Cd5S2Se3 (space group R3m, No. 160), +0.5% (0001) biaxial strain / r²SCAN+D4+SOC / theoretical smallest direct gap: 0.950 eV
Zr2TaNbO8F2 (space group P2, No. 3) / DFT-HSE06 / theoretical smallest direct gap: 4.944 eV
diindium pentatelluride (In2Te5) (space group I4/m, No. 87), -3% (001) biaxial strain / DFT-PBEsol / theoretical smallest direct gap: 0.602 eV
rubidium iridium sulfide (RbIrS2) (space group R3m, No. 160), at the lattice parameters of CsIrS2 / DD-r²SCANH / theoretical smallest direct gap: 2.321 eV
chalcopyrite magnesium silicon phosphide (space group I-42d, No. 122), uniaxially strained by +1% along [110] / DFT-r2SCAN / theoretical smallest direct gap: 1.569 eV [observed: unstrained MgSiP2 (chalcopyrite, I-42d): band gap 2.34 eV (UV-vis-NIR transmittance)]
Cu3VS2Te2 (space group Cmm2, No. 35) / DFT-HSE06 / theoretical smallest direct gap: 1.603 eV
half-Heusler ScAuSn, uniaxially strained by -3% along [001] / DFT-r2SCAN (remark: doubtful: the gap is so narrow that the bands may be crossed or inverted) / theoretical smallest direct gap: 1.378 eV
carbon disulphide (CS2) (space group Cmce, No. 64) / B3PW91 / theoretical smallest direct gap: 4.521 eV